Simulation summary

- MgNa2SiSe4 (I-42m), on the lattice of MgAg2SiSe4: PET-OMat-S (machine-learned potential) elastic constant C11 56.68 GPa, elastic constant C12 43.06 GPa, elastic constant C13 44.00 GPa, elastic constant C33 61.46 GPa, elastic constant C44 -6.02 GPa
- Cd2B2SiO7 (P-421m, No. 113): GGA-PBEsol effective mass of electrons 0.38 m_0
- hexaiodobenzene (periodobenzene), -1.5% biaxial strain in the (001) plane: HSE06+D3 longest center-to-vertex distance in the I coordination polyhedron 2.092 Å
- MgNiO2 (P4/mmm): MACE-MPA-0 (machine-learned potential) volume 9.6 Å³/atom
- Sc2Ni2Zn (Immm, No. 71), at 6 GPa: SevenNet-0 (machine-learned potential) volume 15.3 Å³/atom
- MgSnSb2 (I-42d, No. 122): PET-OMAD-S (machine-learned potential) formation energy from the elements -0.10 eV atom⁻¹
- NaAlTiSe4 (I-4, No. 82): HSE06 hybrid DFT calculated lowest direct bandgap 2.574 eV, optical transition energy (median) 5.550 eV
- Cs3RhO4 (I4/mmm, No. 139): vdW-DF2 (remark: doubtful: it includes the strain energy of another functional's geometry) formation energy from the elements -1.40 eV atom⁻¹
- Fe2Co7Pd3 (Cm, No. 8): EAM (force field) (remark: without LO-TO splitting) highest-frequency Γ mode without LO–TO splitting 285 cm⁻¹
- PbZrO3 (lead zirconium oxide) (R-3, No. 148): r2SCAN meta-GGA volume 17.2 Å³/atom; vs expt.: PbZrO3 (Pbam): volume 14.27 Å³/atom (100 K, diffraction)
- Bi2CN2O2 (P63/mmc, No. 194): MACE-MPA-0 (machine-learned potential) (remark: without LO-TO splitting) highest-frequency Γ mode without LO–TO splitting 2045 cm⁻¹
- Ga2F3 (C2/m, No. 12): MS2 (remark: doubtful: it includes the strain energy of another functional's geometry) formation energy from the elements -1.88 eV atom⁻¹
- C3H7NO2Se (P212121): MACE-MPA-0+D3(BJ) (machine-learned potential) volume 9.9 Å³/atom
- TaVSn2Se8 (P-1): optB86b-vdW net spin moment 0.12 Bohr magnetons per atom
- Ga6AlN6Sb (R3m, No. 160): PET-MAD-S 1.6 (machine-learned potential) incompressibility 115 GPa
- Y6PdIn2 (P-62m, No. 189), +3.6% shear strain between [1-100] and [11-20]: r2SCAN meta-GGA average nearest-neighbour interatomic distance 3.105 Å, shortest Pd nearest-neighbour distance 2.875 Å, longest center-to-vertex distance in the Pd coordination polyhedron 2.907 Å
- SrSnO3 (strontium tin oxide) (Imma, No. 74), +3.6% uniaxial strain along [010]: GGA-PBEsol effective mass of electrons 0.35 m_0
- Fe3SnSe2 (P63/mmc, No. 194): rVV10 (remark: without LO-TO splitting) highest-frequency Γ mode without LO–TO splitting 297 cm⁻¹
- HfSeI2 (R3m, No. 160): vdW-DF2 (remark: doubtful) hole eff. mass (directional harmonic avg.) 2.450 m_0
- Hg2Sn4Se5Te (P3m1): r2SCAN meta-GGA formation energy from the elements -0.28 eV atom⁻¹
- LiRuNiGa (F-43m, No. 216): GGA-PBEsol DOS near E_F (about ±0.2 eV) 0.869 states/eV per atom, mean Fermi speed 3.587 10⁵ m/s, shear modulus (VRH average) 64.49 GPa, Young's modulus E in the Hill approximation 170.6 GPa, elastic constant C11 210.3 GPa, elastic constant C12 134.9 GPa
- Na2FeSnS4 (Fmm2, No. 42), on the lattice of Ag2FeSnS4: rSCAN net spin moment 0.00 Bohr magnetons per atom
- C6H7N3O3 (P21/c, No. 14), +1.6% biaxial strain in the (001) plane: HSE06+D3(BJ) calculated lowest direct bandgap 4.203 eV, hole eff. mass (directional harmonic avg.) 5.382 m_0
- Pb5SnS3Te3 (P3m1, No. 156), +2.4% uniaxial strain along [0001]: PET-OMAD-S (machine-learned potential) elastic strain energy 1.486 meV per atom, uniaxial tensile stress (negative in compression) 0.763 GPa
- TaW2C (Cmmm, No. 65): PET-OMat-S (machine-learned potential) (remark: without LO-TO splitting) highest-frequency Γ mode without LO–TO splitting 771 cm⁻¹
- Ni3B2 (Immm, No. 71): r2SCAN meta-GGA calculated energy band gap 0.00 eV
- V5RuGe2 (P-4m2, No. 115), -2.4% uniaxial strain along [100]: MACE-MPA-0 (machine-learned potential) elastic strain energy 5.895 meV per atom, uniaxial tensile stress (negative in compression) -5.974 GPa
- LaZnSi2 (P21/m, No. 11), -0.75% uniaxial strain along [100]: BEEF-vdW volume 20.1 Å³/atom
- Hf3Pt4 (I4/mmm, No. 139): PET-OMAD-S (machine-learned potential) shear modulus (VRH average) 64.82 GPa, Young's modulus E in the Hill approximation 171.5 GPa, elastic constant C11 204.7 GPa, elastic constant C12 145.7 GPa, elastic constant C13 123.5 GPa, elastic constant C33 260.7 GPa
- K4Na2SbBi (P-6m2, No. 187): evGW0@r2SCAN calculated lowest direct bandgap 0.902 eV
- TiTe3 (titanium tritelluride) (P21/m, No. 11): WC DOS near E_F (about ±0.2 eV) 0.407 states/eV per atom
- chalcopyrite zinc silicon diphosphide (I-42d, No. 122), -0.8% biaxial strain in the (001) plane: r2SCAN meta-GGA volume 18.7 Å³/atom